DFT results

| compound | space group | case | functional | remark | result | experiment |
|---|---|---|---|---|---|---|
| AgPd2 | I4/mmm, tetragonal | - | r2SCAN meta-GGA | - | density 11.35 g cm⁻³; energy relative to competing phases 12 meV per atom; cohesion energy 3.73 eV atom⁻¹; density of states at the Fermi level 0.74 per eV per atom | - |
| Ho2In (11-20) | P63/mmc, hexagonal | - | r2SCAN meta-GGA | - | ΔE_ads of undissociated H2 at the r²SCAN level -0.21 eV | - |
| IrO6Sr3 | P21/c, monoclinic | - | r2SCAN meta-GGA | - | total magnetic moment per atom 0.00 μB/atom | - |
| Si3Y4 | I-43d, cubic | B_i defect | r2SCAN meta-GGA | - | interstitial boron binding energy -1.05 eV; partial atomic volume of a single added B atom 6.2 Å^3; change in the cell's net magnetic moment due to a single boron interstitial 0.51 μ_B | - |
| Ti2Si2O7 | C2/m | - | r²SCAN (on a learned potential's structures, which DFT didn't relax again where its forces were small, with any size correction from that potential's own relaxations) | - | migration energy Em of Cu_i along the easiest route 0.726 eV | - |
| BaNd2CuO5 | P4/mbm | - | HSE06 hybrid DFT | 4f levels left out | calculated smallest direct gap 3.88 eV; calculated band gap in the presence of spin-orbit coupling 3.59 eV | - |
| double perovskite Ba2MoNiO6 (331) | - | - | r²SCAN+U+rVV10 | may be polar | surface formation energy 1.42 J/m2 | - |
| O48Pb15ReZr16 | Cm, monoclinic | - | r2SCAN meta-GGA | - | modulus of rigidity 55 GPa; E 141 GPa | - |
| Bi16O40S7Ti | P1, triclinic | - | HSE06 hybrid DFT | - | E_f -1.28 eV atom⁻¹ | - |
| BaBi3Sr (110) | Pnna, orthorhombic | - | RPBE | - | DFT (RPBE) adsorption energy for N* 1.09 eV | - |
| Fe5Ge (11-20) | P-3m1, trigonal | slab: large | RPBE | - | DFT (RPBE) adsorption energy for O* -0.679 eV | - |
| Ag3LaS3 (0001) | R-3, rhombohedral | - | r2SCAN meta-GGA | - | surface formation energy 0.26 J/m2 | - |
| Mo7SnW24 | Fm-3m, cubic | - | DFT (PBEsol) | - | total magnetic moment per atom 0.00 μB/atom | - |
| As3In4P | Pmm2, orthorhombic | - | r²SCAN+rVV10 | - | calculated VBM–CBM gap 0.33 eV | - |
| Ba2La2MgO12Ti3 | R-3m, rhombohedral | - | DD-RSH-CAM with spin-orbit coupling | - | calculated VBM–CBM gap 4.88 eV | - |
| W2C | P-31m | - | r2SCAN meta-GGA | - | modulus of rigidity 175 GPa; E 451 GPa | Young's modulus 444 GPa (polycrystal, extrapolated to zero porosity from the density dependence) |
| S5Ta (010) | P21/m, monoclinic | - | r²SCAN+D4 | perhaps lowered by a distortion | surface formation energy 0.27 J/m2 | - |
| Cd3Te4Zn | P-43m, cubic | - | r2SCAN meta-GGA | - | electronic part of the relative permittivity at the r²SCAN level 7.61 | - |
| N3NbSr2 | C2/c, monoclinic | - | r2SCAN meta-GGA | - | density 4.85 g cm⁻³; energy relative to competing phases -203 meV per atom; cohesion energy 5.35 eV atom⁻¹ | - |
| IrO5Sr2 | Pnma, orthorhombic | - | r²SCAN+rVV10 | - | bulk modulus 106 GPa | - |
| CSeZr2 MAX phase (10-11) | P63/mmc, hexagonal | - | DFT (PBEsol) | - | surface formation energy 1.97 J/m2 | - |
| AgFe2Mo3O12 | P-1, triclinic | - | r²SCAN+U | - | E_f -1.73 eV atom⁻¹ | - |
| perovskite CaS3Zr | - | - | G₀W₀@r²SCAN | - | calculated difference between the direct and fundamental G0W0 band gaps without excitonic effects 0.00 eV | - |
| Mg2Ge2As3P | C2 | - | HSE06 hybrid DFT | - | calculated smallest direct gap 1.83 eV | - |
| Ga8KMg3 | P3m1, trigonal | no spin | r2SCAN meta-GGA | - | density 4.13 g cm⁻³; cohesion energy 2.45 eV atom⁻¹; density of states at the Fermi level 0.286 per eV per atom | - |
| BPd4 (001) | C2/c, monoclinic | - | RPBE | - | electron work function 4.82 eV | - |
| O3Rb | P21, monoclinic | - | r2SCAN meta-GGA | - | volume 17.6 A^3/atom | - |
| AuHfNi | I4mm, tetragonal | - | r2SCAN meta-GGA | - | volume 16.1 A^3/atom | - |
| Hf5O36Sr24V (101) | P-1, triclinic | - | r2SCAN meta-GGA | - | surface formation energy 1.01 J/m2 | - |
| Bi2Yb | Cmcm, orthorhombic | - | r²SCAN+rVV10 | - | E_f -0.65 eV atom⁻¹ | - |
| Zr4ZnGa10Al | P4mm | - | DFT (PBEsol) | - | E_f -0.53 eV atom⁻¹ | - |
| Ba3F12Y2 | P4/mbm, tetragonal | - | r2SCAN meta-GGA | - | volume 15.7 A^3/atom | - |